Calculated properties

protoenstatite (magnesium metasilicate) by r²SCAN => electronic permittivity by r2SCAN 2.68 [expt.: MgSiO3 (Pbca): electronic permittivity 2.76 (along a, 60 K, polarised infrared reflectance)]
Tl3LaS3 (P21/m) by r²SCAN => electronic permittivity by r2SCAN 6.90
Ag2MgTe2 (P42/nmc) by r²SCAN => electronic permittivity by r2SCAN 7.84
LiCaCuSiS4 (I-4) by r²SCAN => electronic permittivity by r2SCAN 5.37
n = 3 Ruddlesden-Popper Ca4Ti3O10 by r²SCAN => electronic permittivity by r2SCAN 5.07
ordered Mg0.5Zn0.5S (P-4m2) by r²SCAN => electronic permittivity by r2SCAN 4.54
aluminium sulphide (Cc) by r²SCAN => electronic permittivity by r2SCAN 4.48
MgCd7Te8 (F-43m) by r²SCAN => electronic permittivity by r2SCAN 7.08
Be2B2O5 (Imm2) by r²SCAN => electronic permittivity by r2SCAN 2.97
platinum(IV) sulfate (C2/m) by r²SCAN => electronic permittivity by r2SCAN 3.48
Al2Ti2GeO9 (R-3c) by r²SCAN => electronic permittivity by r2SCAN 4.60
LaSn6Ru3IrTe6 (R-3) by r²SCAN => electronic permittivity by r2SCAN 22.17
K2HgCl4 (Pbam) by r²SCAN => electronic permittivity by r2SCAN 2.89
Li6WNiAs4 (I222) by r²SCAN => electronic permittivity by r2SCAN 11.52
TlSe-type thallium indium disulfide (I4/mcm) by r²SCAN => electronic permittivity by r2SCAN 7.15 [expt.: TlInS2 (C2/c): electronic permittivity 6.55 (in the basal plane, 300 K, Wemple-DiDomenico fit to the visible and near-infrared index)]
NaCuAl2Te4 (Pc) by r²SCAN => electronic permittivity by r2SCAN 6.74
Cu2InAlSe4 (I-4) by r²SCAN => electronic permittivity by r2SCAN 8.54
Hg3V2O6 (P-1) by r²SCAN => electronic permittivity by r2SCAN 6.90
In3PO4 (P63) by r²SCAN => electronic permittivity by r2SCAN 7.82
(C2H6)(CH4)(HCl)2(PBrF2) (P1) by r²SCAN => electronic permittivity by r2SCAN 2.23
Cu2ZnSiSe4 (I-4) by r²SCAN => electronic permittivity by r2SCAN 8.36
YAlF6 (R-3) by r²SCAN => electronic permittivity by r2SCAN 1.95
bixbyite aluminium oxide (Ia-3) by r²SCAN => electronic permittivity by r2SCAN 3.04 [expt.: Al2O3 (phase not stated): electronic permittivity 3.1]
MgHgSi2As4 (I-4) by r²SCAN => electronic permittivity by r2SCAN 11.44
SrAgAs (P63/mmc) by r²SCAN => electronic permittivity by r2SCAN 14.60
NaSiB3 (Pnma) by r²SCAN => electronic permittivity by r2SCAN 10.26
Sr6ScAl(BO3)6 (R-3) by r²SCAN => electronic permittivity by r2SCAN 3.07
ordered InSe0.25S0.75 (R3m) by r²SCAN => electronic permittivity by r2SCAN 6.48
GeIrSe (P21/c) by r²SCAN => electronic permittivity by r2SCAN 16.12
MgZn4O5 (Cmc21) by r²SCAN => electronic permittivity by r2SCAN 3.89
Sb(BO3)(TeO3) (P3) by r²SCAN => electronic permittivity by r2SCAN 3.85
CuAlTeSe (P2221) by r²SCAN => electronic permittivity by r2SCAN 7.78